Simulation summary

r²SCAN+rVV10 run on ordered NbS₁.₅Te₀.₅ (P3m1) finished: formation energy = -1.07 eV per atom
hybrid DFT (HSE06) run on titanium dioxide (P4₂/nmc), at 16 GPa finished: calculated band gap = 3.96 eV; vs experiment: TiO2 (anatase, I41/amd) at ambient pressure: band gap = 3.3 eV
DFT (PBE) run on PbCuOF (P4/nmm) finished: direction-averaged hole mass m_h (harmonic mean) = 2.869 mₑ
DFT (r2SCAN) run on Sc₆GaN₇ (scandium gallium nitride) (R-3m) finished: calculated band gap = 0.61 eV
DFT (r2SCAN) run on cubic lanthanum cobaltite, at 2.5 GPa (remark: doubtful) finished: magnetic moment = 0.31 μ_B/atom; vs experiment: LaCoO3 (phase not stated): saturation moment per atom = 0.14 μB (epitaxial film under tensile strain)
CHGNet 0.3.0 (machine-learned potential) run on NbMoO₅ (niobium molybdenum oxide) (Amm2), at 2 GPa finished: volume per atom = 14.0 Å3/atom
DFT (PBE) run on Ce₃TiO₈ (cerium titanium oxide) (P4/mmm) finished: direction-averaged hole mass m_h (harmonic mean) = 1.083 mₑ
DFT (PBE) run on Ta₂ZrSi₆ (tantalum zirconium silicide) (C222) finished: ρ_calc = 7.505 g cm⁻³, avg. NN distance r_NN = 2.610 Å, length of lattice vector a = 4.888 Å, unit cell dimension b = 8.399 Å, length of lattice vector c = 6.700 Å, ⟨d⟩ from the Zr site to its 10 NNs = 2.759 Å
DFT (r2SCAN) run on Zr₂CN (C2/m), +1.2% biaxial strain in the (001) plane finished: DOS near E_F (about ±0.2 eV) = 0.248 states/eV per atom, E_strained − E_unstrained = 5.915 meV atom⁻¹, mean in-plane normal stress in the tension-positive convention = 6.275 GPa
DFT (PBEsol) run on Ba₂LaAg₃O₆ (barium lanthanum silver oxide) (P4/mmm), +3% biaxial strain in the (110) plane finished: E_strained − E_unstrained = 11.42 meV atom⁻¹, mean in-plane normal stress in the tension-positive convention = 3.568 GPa
LAK run on 4H-SiC (P63mc), +2% uniaxial strain along [11-20] finished: volume per atom = 10.6 Å3/atom; vs experiment: unstrained SiC (R3m): volume = 10.33 Å³/atom (diffraction)
DFT (PBE) run on InAlB2N4 (R3m) finished: volume per atom = 9.5 Å3/atom
vdW-DF-cx run on WMoS2Se2 (Pm) (remark: doubtful: it includes the strain energy of another functional's geometry) finished: formation energy = -0.84 eV per atom
PET-OMat-S (machine-learned potential) run on ordered Sn₀.₂₅Ge₀.₁₂₅Si₀.₆₂₅ (Cm), +2.4% uniaxial strain along [001] finished: volume per atom = 24.5 Å3/atom
DFT (PBEsol) run on ordered Ta₀.₅Nb₀.₅P (Imm2), -1% uniaxial strain along [100] (remark: doubtful: the k-mesh, or the interpolation on it, may be too coarse) finished: lowest q = 0 optical phonon frequency ν_opt (minus sign if imaginary) = 162.4 cm^-1
DFT (PBEsol) run on Sb₂STe₂, 2D sheet, +0.75% biaxial strain in its plane (remark: without LO-TO splitting) finished: highest phonon wavenumber at q = 0 (without LO–TO splitting) = 224 cm^-1
PBE+D3 run on SnCdO2, sheet (remark: doubtful) finished: ionisation energy = 3.64 eV
DFT (PBE) run on Hf3ZrO8 (P-4m2), -3% biaxial strain in the (001) plane finished: length of lattice vector a = 3.499 Å, length of lattice vector c = 10.64 Å, ρ_calc = 9.625 g cm⁻³, avg. NN distance r_NN = 2.048 Å, shortest bond length from O to its first coordination sphere = 2.047 Å, longest center-to-vertex distance in the O coordination polyhedron = 2.049 Å
DFT (PBE) run on KLaTi₂O₆ (potassium lanthanum titanium oxide) (P4/mmm) finished: calculated smallest valence-to-conduction band gap at the same k-point = 2.069 eV
PET-OMat-S (machine-learned potential) run on Fe-Ni compound Fe₂Ni₃ (P-3m1), -4.5% biaxial strain in the (0001) plane finished: volume per atom = 10.1 Å3/atom
DFT (PBE) run on SrPbTi₂O₆ (strontium lead titanium oxide) (Imm2), -1.5% uniaxial strain along [001] finished: volume per atom = 12.5 Å3/atom
DFT (r2SCAN) run on CsCl-type TaW finished: volume per atom = 16.9 Å3/atom
DFT (PBEsol) run on TiNbO₄ (titanium niobium oxide) (Cmmm), -0.75% uniaxial strain along [100] finished: longest center-to-vertex distance in the Nb coordination polyhedron = 2.032 Å, mean transverse normal strain = 0.129 %
PBE+D3(BJ) run on β-gallium(II) sulfide (P6₃/mmc), -1.5% uniaxial strain along [1-100] finished: total (electronic + ionic) dielectric constant = 8.8; vs experiment: unstrained GaS (P63/mmc): static permittivity = 8.63 (average over crystal directions)
AM05 run on InCrCN (P4/mmm) finished: formation energy = 0.76 eV per atom
DFT (PBEsol) run on CaSrFeBiO₆ (F-43m) (remark: not the ground state) finished: magnetic moment = 0.29 μ_B/atom
vdW-DF-cx run on NiFe₇B₄ (nickel iron boride) (Cmm2) finished: calculated band gap = 0.00 eV
DFT-LDA run on RbKH4N2 (Pm), +0.75% uniaxial strain along [100] finished: m_e* = 0.39 mₑ
DFT (r2SCAN) run on Pb₂SnSe₃ (lead tin selenide) (P-3m1) finished: volume per atom = 28.8 Å3/atom
DFT (PBEsol) run on rock-salt lanthanum antimonide, +0.5% biaxial strain in the (001) plane (remark: without LO-TO splitting) finished: highest phonon wavenumber at q = 0 (without LO–TO splitting) = 133 cm^-1
DFT (PBEsol) run on In2GaAlS6 (P-6m2) finished: direction-averaged hole mass m_h (harmonic mean) = 0.856 mₑ
DFT (r2SCAN) run on HfSnSe2Te2, sheet (remark: doubtful) finished: work function = 5.63 eV